{"compound": "Li2TlPBr6", "space_group": "R-3, no. 148", "method": "DFT (r2SCAN)", "computed band gap [eV]": 2.33}
{"compound": "CsBeBr3", "space_group": "C2/m, no. 12", "method": "RS-DDH", "computed band gap [eV]": 7.51}
{"compound": "BaCa2SeO6", "space_group": "R-3, no. 148", "system": "under biaxial strain of +2% in the (0001) plane", "method": "PBE0", "computed band gap [eV]": 5.18}
{"compound": "RbYS2", "space_group": "P63/mmc, no. 194", "system": "under biaxial strain of +2.25% in the (10-10) plane", "method": "r²SCAN50+SOC", "computed band gap [eV]": 5.77, "measured": "RbYS2 (R-3m): band gap = 4.04 eV (doped, band edge in photoluminescence excitation)"}